Computed values

Compound; Symmetry; Case; Functional; Remark; Result; measured
inverse Heusler Mn2FeGa; No. 216; biaxially strained by -3% in the (001) plane, cell otherwise fixed; PET-OMat-S (machine-learned potential); without LO-TO splitting; highest phonon wavenumber at q = 0 (without LO–TO splitting) 294 cm^-1; -
alpha-GeTe; No. 160; shear strain of +1.8% between the [11-20] and [1-100] directions; DFT (r2SCAN); -; "average distance from each atom to its closest neighbor 2.805 Å; shortest Te–neighbor distance in the first coordination shell 2.805 Å; maximum first-shell Te–neighbour separation r_max 3.324 Å"; -
TiVGe; Ima2; -; MACE-MPA-0 (machine-learned potential); -; volume per atom 15.2 Å^3/atom; -
BePbPAs; No. 24; -; DFT-LDA; -; near-Fermi-level density of states (DOS, window half-width ≈ 0.2 eV) 0.035 states/eV per atom; -
K2NiF4-type Ca2SiO4; -; (100) plane strained biaxially by +1%; hybrid DFT (HSE06); -; volume per atom 10.7 Å^3/atom; unstrained Ca2SiO4 (P21/c): volume 12.24 Å³/atom (diffraction)
L12 PtNi3; Pm-3m; -2% biaxial strain in the (110) plane; hybrid DFT (HSE06); doubtful: the cells may be in different spin or electronic states, so their differences needn't come from the stated change; "near-Fermi-level density of states (DOS, window half-width ≈ 0.2 eV) 0.314 states/eV per atom; spin polarization near EF -58.62 %; maximum atom-resolved spin moment 1.159 Bohr magnetons; E(ε) − E(0) -59.27 meV atom⁻¹; average in-plane normal stress (+ tensile, − compressive) -6.221 GPa"; -
Ga3AlSb3As; No. 6; -; PBE0; doubtful: it includes the strain energy of another functional's geometry; energy of mixing ΔE_mix (reference states: Ga3AlAs4 and Ga3AlSb4, both in space group Pm) 34.20 meV atom⁻¹; -
LiAlS2; No. 115; -; PBEsol+D3(BJ); doubtful; directionally averaged hole effective mass (harmonic mean) 1.126 m0; -
CaAu5Zn; No. 119; -; HSE12s+SOC; doubtful; near-Fermi-level density of states (DOS, window half-width ≈ 0.2 eV) 0.333 states/eV per atom; -
CsRbK2ZnP2; R3m; -; hybrid DFT (HSE06); without LO-TO splitting; highest phonon wavenumber at q = 0 (without LO–TO splitting) 409 cm^-1; -
SnTeSe4; No. 12; -; optB88-vdW; -; ΔHf -0.14 eV/atom; -
NaZnAsO4; I-4; -; DFT (PBEsol); -; "elastic tensor component C33 52.80 GPa; elastic tensor component C44 20.90 GPa; ν (Hill average) 0.349; vL (polycrystal) 4.484 km s⁻¹; polycrystalline transverse sound velocity 2.157 km s⁻¹; θD^el 292.6 K"; -
Ba3Ti2O7; No. 42; -2.25% [010] uniaxial strain; DFT (r2SCAN); -; "lowest zone-centre optic mode frequency (negative when imaginary) 80.08 cm^-1; relative permittivity εr (electronic contribution, averaged over directions) 4.804; static refractive index n(0) averaged over directions 2.192"; -
KNO2; No. 5; -; DFT (r2SCAN); -; bulk modulus B0 20 GPa; -
β-MoNi4; -; (001) plane strained biaxially by -3%; SevenNet-0 (machine-learned potential); -; lowest zone-centre optic mode frequency (negative when imaginary) 171.6 cm^-1; -
NaMoCl6; R-3; +3% uniaxial strain along [0001]; DFT (r2SCAN); -; total magnetic moment per atom 0.12 μ_B/atom; -